DFT results

crystal  space group  case  method  calculated band gap [eV]  measured
ZnTe  Pnma  -  rev-vdW-DF2  0.97  ZnTe (cubic, F-43m): band gap 2.26 eV (300 K)
GaZn<sub>3</sub>Au<sub>4</sub>Ba<sub>2</sub>  P-4m2  under biaxial strain of +3% in the (001) plane  DFT-r2SCAN  0.00  -
Ca<sub>2</sub>SiSe<sub>4</sub>  Cmmm  -  evGW@r²SCAN  1.53  -
Na<sub>4</sub>Cd<sub>4</sub>P<sub>2</sub>BiSb  Pm  -  DFT-PBEsol  0.00  -
PtTiHfS<sub>6</sub>  Cm  -  HISS  1.86  -
C6H4S4  P-1  at 1.5 GPa  GW (G0W0 from r²SCAN)  3.26  -
Cu<sub>2</sub>GeSSe<sub>2</sub>  Cmc2<sub>1</sub>  -  sX-LDA  1.08  -
RuIn3  P42/mnm  -  DFT-HSE06  0.57  -
Sn<sub>2</sub>TiTe<sub>6</sub>  R-3  ordered, space group R3, 33% unlike pairs  rev-vdW-DF2  0.00  -
Ga<sub>7</sub>P<sub>3</sub>As<sub>3</sub>Sb  Imm2  -  DFT-HSE06  1.38  -
U<sub>3</sub>As<sub>4</sub>  I-43d  -  DFT-PBEsol  0.00  band gap 0 eV (a metal, no gap)
RhRuZrMg  F-43m  -  rev-vdW-DF2  0.00  -
Zn<sub>4</sub>Au<sub>6</sub>NbTa  P4/mmm  under 10 GPa  DFT-PBEsol  0.00  -
TaNbS8  P422  -  DFT-HSE06  0.00  -
Mo<sub>2</sub>TaB<sub>2</sub>  P4/mbm  under biaxial strain of +1.6% in the (001) plane  DFT-HSE06  0.00  -
hexagonal La<sub>2</sub>O<sub>2</sub>S  P-3m1  under biaxial strain of +4.5% in the (0001) plane  B3PW91  4.60  -
La<sub>2</sub>PbSe<sub>3</sub>  P-3m1  -  BLYP  0.00  -
GaAl<sub>3</sub>Au<sub>2</sub>Rh<sub>4</sub>Mn<sub>2</sub>Ti<sub>4</sub>  Fmm2  -  HSEsol  0.00  -
Sr2FeIr4Ge3  P-4m2  +1.5% uniaxial strain along [110]  vdW-DF-C09  0.00  -
Pd<sub>3</sub>Co  P6<sub>3</sub>/mmc  -  DFT-PBEsol  0.00  -
SnFe<sub>2</sub>Zr  Fm-3m  -  SCAN  0.57  -
PtMnSi<sub>2</sub>  P2<sub>1</sub>  FM  DFT-PBEsol  0.00  -
AgPt  R-3m  under biaxial strain of -0.5% in the (0001) plane  DFT-r2SCAN  0.00  -
Co<sub>4</sub>IrRu  C2/m  -  HSE03  0.00  -
Al<sub>3</sub>Pt<sub>2</sub>  P6<sub>3</sub>/mmc  under 3 GPa  WC  0.00  -
MgCdZnS3  P63mc  -  DFT-HSE06  2.88  -
SnSr<sub>2</sub>H<sub>8</sub>  C2/m  -  evGW0@r²SCAN  4.48  -
Ca2IrZnC  P4/mmm  at 20 GPa  DFT-r2SCAN  0.00  -
WCo<sub>2</sub>Ge<sub>2</sub>  I4/mmm  -  DFT-HSE06  0.00  -
NbLaBa<sub>2</sub>O<sub>6</sub>  C2/m  +4.5% [010]/[100] shear strain  TPSS  3.24  -
Pb3Si3N8  P-6  -  GLLB-SC  0.90  -
Hg<sub>3</sub>Cd<sub>3</sub>S<sub>2</sub>Te<sub>4</sub>  P3m1  -  LAK  0.00  -